Calculated properties

| crystal | symmetry | case | functional | remark | computed band gap [eV] | experimental value |
|---|---|---|---|---|---|---|
| orthorhombic BeBrCl | #50 | 2/2 superlattice | HSE06@PBE | - | 6.8 | - |
| ZrTi | P-6m2 | 3 + 3 superlattice | GGA-PBEsol | - | 0.0 | - |
| Bi2SeTe2 | - | sheet, two layers, parallel, Te over Bi | DFT-LDA | - | 0.5 | - |
| orthorhombic CoPtNi | #44 | - | LDA (VWN) | - | 0.0 | - |
| Ga2AlInO6 | Cm | 1 + 1 superlattice | GGA-PBEsol | - | 2.3 | - |
| rhombohedral CdHgSeTe | #160 | - | HSE06 hybrid DFT | - | 0.3 | - |
| CsSnCl2Br perovskite | #123 | - | DFT-LDA | - | 0.4 | CsSnCl2Br (alloy, Pm-3m): band gap = 2.42 eV (diffuse reflectance) |
| orthorhombic Cd4SSe2Te | #47 | - | HSEsol | - | 0.0 | - |
| monoclinic GaAlSbAs | #8 | 2/2 superlattice | HSE06@PBE | - | 1.2 | - |
| monoclinic PdPtAs4 | #5 | 2/2 superlattice | HSE06@PBE | doubtful: the k-points may have missed a band edge, or a crossing of bands | 1.3 | - |
| orthorhombic InAl2N3 | #44 | - | r2SCAN+rVV10 | - | 2.0 | - |
| cubic CsPbF3 | - | - | LDA (VWN) | - | 2.8 | - |
| orthorhombic PbHfN2 | #46 | - | PBEsol0 | - | 3.6 | - |
| InGaSSe | - | nanosheet | HSE06+D3(BJ) | - | 2.8 | - |
| trigonal EuSrAgAuAs2 | #156 | 1/1 superlattice | rSCAN | - | 0.0 | - |
| WSSe | - | nanosheet, 180°-twisted bilayer with S in the hollow position | HSE06@PBE | - | 1.6 | - |